(110) HgAg2GeS2Te2 surface in Fmm2, 12.0 Å thin film | LDA | E_vac − E_VBM 5.51 eV
(010) MgBaO2 surface in Pnma, 6.9 Å thin film | HSE (remark: doubtful: the cells may differ in a second way, such as a distortion that only some of them made, so their differences needn't come from the stated change) | E_vac − E_VBM 5.49 eV
ScSe2, thin film exposing the (001) face, thickness ≈ 10 Å | LDA | E_vac − E_VBM 5.35 eV
(100) layered antiperovskite Na4OI2 surface, 11.6 Å thin film | r²SCAN | E_vac − E_VBM 4.50 eV
(100) Rb2PBr5 surface in I4mm, 19.3 Å thin film | mBEEF | E_vac − E_VBM 6.14 eV
Sr2CN2F2 in P-3m1, (11-20) surface, 8.0 Å film | HISS | E_vac − E_VBM 5.17 eV
(110) AgLa3O6 surface in P2/m, 12.7 Å thin film | HSE | E_vac − E_VBM 6.33 eV
Sb2S3 in P-1, 2D slab, 1-layer | HSE12s | E_vac − E_VBM 6.15 eV
(010) AlSc5N6 surface in Cmmm, 13.2 Å thin film | r²SCAN | E_vac − E_VBM 3.43 eV
(001) SnSrRb2Te4 surface in I-42m, 11.9 Å thin film | rev-vdW-DF2 | E_vac − E_VBM 5.02 eV
ZrSnS4 in Cm, sheet, 4 layers | LDA | E_vac − E_VBM 6.69 eV
(001) Pd3K2Te4 surface in Fmmm, 20.2 Å thin film | r2SCAN+SOC | E_vac − E_VBM 3.66 eV
BaScCuTe3 in P21/m, (001) surface, 9.2 Å film | HISS+SOC | E_vac − E_VBM 5.34 eV
(11-20) PtCs2F6 surface in P-3m1, 9.3 Å thin film | LDA | E_vac − E_VBM 6.23 eV
BiAs3 in R-3m, (0001) surface, 3.7 Å film | v2-sregTM | E_vac − E_VBM 5.32 eV
ZrS2 in R-3m, 2D slab, 2 layers thick | HSE06+D3 | E_vac − E_VBM 7.07 eV [experiment: ZrS2 (P-3m1): ionisation energy = 6.9 eV (single crystal, (001) face, photoemission threshold)]